{"compound": "indium(III) phosphide (InP)", "system": "(110) slab, film thickness ~8 Å", "method": "GGA-PBE", "E_vac − E_CBM [eV]": 4.03}
{"compound": "Ga₂AlAs₃(010)", "space_group": "Imm2", "system": "thickness t = 12.2 Å", "method": "PBE+D3", "E_vac − E_CBM [eV]": 4.09}
{"compound": "Ga2Te5", "space_group": "I4/m", "system": "(100) surface, 7.9 Å film", "method": "GGA-PBE", "E_vac − E_CBM [eV]": 3.96}
{"compound": "silicon dioxide (SiO₂)", "system": "(110) slab, film thickness ~11 Å", "method": "HSE", "E_vac − E_CBM [eV]": 3.92}
{"compound": "NaLuO₂(001)", "space_group": "I4₁/amd", "system": "thickness t = 5.0 Å", "method": "GGA-PBE", "E_vac − E_CBM [eV]": 1.72}
{"compound": "tungsten disulphide (WS₂)", "space_group": "P6₃/mmc", "system": "nanosheet, 1-layer", "method": "LDA", "E_vac − E_CBM [eV]": 4.04, "experiment": "WS2 (R3m): electron affinity 3.62 eV (film, 1 layer, inverse photoemission with UPS)"}
{"compound": "HfZrS4", "space_group": "C2/m", "system": "sheet, 2 layers", "method": "PBE+D3(BJ)", "E_vac − E_CBM [eV]": 5.30}
{"compound": "In₆Te₃Se₂S", "system": "nanosheet", "method": "r²SCAN+D3(BJ)", "remark": "doubtful", "E_vac − E_CBM [eV]": 4.07}